Experiment gives CrBr3 (R-3) a saturation moment per atom of 0.75 μB (layered rhombohedral, magnetization). rhombohedral CrBr3 was studied in vdW-DF-cx, where its net magnetization equals 0.75 μB/atom.

trigonal manganese zinc arsenide Mn2ZnAs2 (P-3m1) was studied in PBE (remark: in its own antiferromagnetic order), where its net magnetization equals 0.00 μB/atom.